Experimentally, CuInTe2 (I-42d) has a = 6.179, c = 12.36 Å.
Q: What does PBE give for chalcopyrite copper indium ditelluride?
A: The cell length a is 6.302 Å and the c is 12.62 Å.

Task: estimate the PBE result for gold copper antimonide (AuCuSb2) (P-3m1, No. 164).
Answer: volume per atom 22.5 Å3/atom

Experimentally, TmZn (Pm-3m) has a volume of 21.70 Å³/atom (diffraction).
Q: What does MACE-MPA-0 (machine-learned potential) give for intermetallic TmZn (Pm-3m, No. 221)?
A: The volume per atom is 21.7 Å3/atom.

Q: What does MACE-MPA-0+D3(BJ) (machine-learned potential) give for ordered Cd0.5Zn0.5O (Pmc21, No. 26)?
A: The volume per atom is 14.2 Å3/atom.

Q: What does HSE06@PBE give for a neutral Se-on-Te antisite (6-fold site) in Sb4Se3Te3 (P-1) (30-atom cell) (remark: doubtful: the step to a band edge, which was taken from another method's bands, may not hold here)?
A: The computed gap between the highest occupied and lowest unoccupied levels is 0.000 eV.

Q: What does PBE give for cesium potassium palladium bromide (CsKPdBr4) (Pmmm, No. 47)?
A: The cell length a is 4.663 Å, the b lattice parameter is 7.509 Å and the c is 8.082 Å.

Task: estimate the LDA result for the (11-20) surface of intermetallic CoPd (R-3m, No. 166) (4.0-Å-thick slab).
Answer: E_vac − E_F 4.69 eV

Task: estimate the r2SCAN+D3(BJ) result for indium telluride (In3Te4) (R-3m, No. 166).
Answer: D(E) averaged from about 0.4 eV below to about 0.4 eV above E_F 0.221 states/eV per atom

Q: What does PBEsol give for Ba substituting for K (site 2 of 3) in K3SbO4 (P2/c) (1 in 12)?
A: The computed widest gap in the density of states around E_F is 1.684 eV and the computed gap between the highest occupied and lowest unoccupied levels is 0.000 eV.

Q: What does PBEsol give for the (11-20) surface of Fe2AsI (P-6m2) (7.5 Å film)?
A: The surface energy is 0.54 J/m².

Q: What does PBE+D3(BJ) give for ordered Cd0.5Zn0.5Cl2 (C2/m, No. 12)?
A: The average spacing between neighboring layers is 5.833 Å.

Task: estimate the PET-OMat-S (machine-learned potential) result for the (110) surface of WGeSi (I4mm, No. 107) (6.9-Å-thick slab).
Answer: surface energy 1.74 J/m²